First-principles data

Task: estimate the PET-OMat-S+D3(BJ) (machine-learned potential) result for Sb substituting for Te in ZnTe (F-43m) (1 in 16).
Answer: substitution energy 1.3 eV

Task: estimate the r2SCAN result for wurtzite AlN (P63mc).
Answer: calculated energy band gap 4.7 eV
Experimentally, it has a band gap of 6.2 eV (2H, 300 K).

Q: What does LDA give for PdBiSb (P-1) (remark: without LO-TO splitting)?
A: The maximum zone-center phonon frequency (no LO-TO splitting) is 181 cm-1.

Task: estimate the rVV10 result for PtSe2O5 (C2/c) (remark: doubtful).
Answer: direction-averaged hole mass mh (harmonic mean) 1.039 m₀

Q: What does PBEsol give for a neutral vacancy on the indium sublattice (next to 1 As and 3 P) in In3P2As (P3m1) (calculated in a cell of 24 atoms)?
A: The average outward movement of the atoms coordinating the defect site is -0.284 Å and the largest host-atom relaxation distance is 0.505 Å.

Q: What does LDA give for a B27-TiB(001) slab (4.5 Å slab)?
A: The DOS within ~0.2 eV of EF is 1.023 states/eV per atom.

Q: What does vdW-DF-cx give for an ultrathin sheet of SnCuO2 (P4mm) (1 layer thick) (remark: doubtful)?
A: The work function is 5.2 eV.

Task: estimate the LDA result for a SrAl4(100) slab (I4/mmm) (6.6 Å slab).
Answer: work function 4.1 eV
Measurements on SrAl4 (body-centred tetragonal, I4/mmm) find a work function of 3.05 eV (film, (001) face, UPS secondary electron cutoff).